DFT results

BiAsO4 in Pbcn was studied in PET-OMat-S (machine-learned potential), where its G_VRH equals 43.51 GPa, its Hill Young's modulus E_H equals 115.7 GPa, its isotropic Poisson ratio (VRH) equals 0.330, its polycrystalline longitudinal elastic wave velocity v_l equals 4.917 km s⁻¹, its v_t (polycrystal) equals 2.478 km s⁻¹ and its Debye temperature from elastic constants equals 346.7 K.
MgTe (magnesium telluride) in F-43m was studied in WC, where its calculated band gap equals 2.29 eV. Measurements on it find a band gap of 3.5 eV (quoted in the Experimental column of Table 1).
Hg4AuZr in P6/mmm was studied in OFR2, where its density of states within about 0.2 eV of the Fermi energy equals 0.488 states/eV per atom.
Within GW (G₀W₀@r2SCAN), Rb3KGe2As4 in Cm is found to have a calculated band gap of 1.91 eV.
Within HSE06, HgSrBaAs2 in Cmc21 is found to have a calculated band gap of 0.69 eV.
Within BLYP, Cd2CaGeSi in I4mm is found to have a calculated band gap of 0.00 eV.
Within PBEsol, ordered Ba0.5Ca0.5F2 in I41/amd is found to have a calculated band gap of 6.71 eV.
CaLi4As2 in R-3m was studied in PBEsol, where its elastic stiffness constant C13 equals 12.28 GPa, its elastic stiffness constant C33 equals 84.05 GPa, its elastic stiffness constant C44 equals 29.28 GPa, its isotropic Poisson ratio (VRH) equals 0.164, its polycrystalline longitudinal elastic wave velocity v_l equals 5.521 km s⁻¹ and its v_t (polycrystal) equals 3.499 km s⁻¹.
Within HSE06, MgBaOPo in P63mc (under biaxial strain of +2% in the (0001) plane) is found to have a lattice strain perpendicular to the (0001) planes of -1.359 %.
Within PBEsol, NaLiSO4 in I-4 is found to have a formation energy per atom of -1.93 eV/atom.
Within HISS, Y3InO in Pm-3m is found to have a density of states within about 0.2 eV of the Fermi energy of 0.548 states/eV per atom, a G_VRH of 50.75 GPa, a Hill Young's modulus E_H of 127.8 GPa, an elastic stiffness constant C11 of 148.3 GPa, an elastic stiffness constant C12 of 58.48 GPa and an elastic stiffness constant C44 of 55.09 GPa.
HfNbVN3 in P312 was studied in PET-OMat-S (machine-learned potential) (remark: without LO-TO splitting), where its ω_max(Γ) equals 575 cm^-1.
GaCo2Ru in Fm-3m was studied in r2SCAN, where its formation energy per atom equals -0.09 eV/atom.
Within vdW-DF2, Mg3PI3 in Pm is found to have a V/N of 36.4 Å^3/atom.
ZrScP in P4/nmm was studied in TPSS, where its formation energy per atom equals -1.07 eV/atom.
Zn2MgS2Se in I-4m2 was studied in r2SCAN, where its effective mass of electrons equals 0.20 m_0.
Within PBEsol, Ir4Ti3HfY2 in C222 (remark: without LO-TO splitting) is found to have an ω_max(Γ) of 323 cm^-1.
Within HSE06, CsH2N in Cm is found to have a min. optical phonon freq. at Γ (imag. as negative) of 51.92 cm^-1.
Within PBEsol, D019 GaFe3 (uniaxial strain ε = +0.8% along [0001]) is found to have a density of states within about 0.2 eV of the Fermi energy of 0.757 states/eV per atom, a spin polarization P close to the Fermi level of 8.42 %, a largest single-site spin moment (m_max) of 2.193 μ_B, a strain energy per atom of 0.548 meV per atom and an axial stress under uniaxial loading (tensile positive) of 2.212 GPa. Experiment gives unstrained GaFe3 (Fm-3m) an ordered moment of 1.7 μB (for Fe).
Zn2HgBeS4 in R3m (uniaxial strain ε = +0.75% along [1-100]) was studied in PBEsol (remark: doubtful), where its average electronic part of the relative permittivity equals 6.814 and its isotropically averaged refractive index n(λ → ∞) equals 2.610.
Within vdW-DF3-opt2, NaCdPO4 in I-4 is found to have a V/N of 15.5 Å^3/atom. Measurements on NaCdPO4 (Pna21) find a volume of 12.71 Å³/atom (diffraction).
Within DD-RSH-CAM, Mg4TaNbN6 in Cm is found to have a calculated band gap of 4.66 eV.
AlRu2Nb in Fm-3m (uniaxial strain ε = +1.5% along [111]) was studied in HSE06 (remark: without LO-TO splitting), where its ω_max(Γ) equals 314 cm^-1.
Within r2SCAN, Pt2BaP4 in Immm is found to have a mass per unit volume of 7.780 g cm⁻³, a mean NN distance of 2.445 Å, a lattice parameter a of 6.372 Å, a length of lattice vector b of 6.422 Å, a cell parameter along the c axis of 6.795 Å and an avg. NN distance at the Pt site (4 neighbors) of 2.359 Å.
TlNaRb2I4 in P2/m was studied in PBEsol, where its effective mass of electrons equals 0.49 m_0.
WCuAl2 in I4/mmm was studied in OFR2, where its V/N equals 14.0 Å^3/atom.
Bi4Zr4Ag3Zn in I4mm was studied in PBEsol, where its formation energy per atom equals -0.22 eV/atom.
YTi2N3 in I4/mmm (at 3 GPa) was studied in rMS-RPBEl, where its V/N equals 11.3 Å^3/atom.
PdBe5 in F-43m was studied in TPSS, where its formation energy per atom equals -0.31 eV/atom.
ordered Cd0.5Zn0.5S in R3m (sheared by +1.5% between the [0001] and [11-20] axes) was studied in PBEsol (remark: doubtful), where its average electronic part of the relative permittivity equals 6.312 and its isotropically averaged refractive index n(λ → ∞) equals 2.512.
Within PBEsol, Ge2SiN4 in Fd-3m (+1% biaxial strain in the (111) plane) is found to have a strain energy per atom of 3.782 meV per atom and an average in-plane stress (tensile positive) of 6.327 GPa.
Within PET-OMAD-S (machine-learned potential), InAlBSb3 in Pmn21 is found to have a Debye temperature from elastic constants of 254.1 K.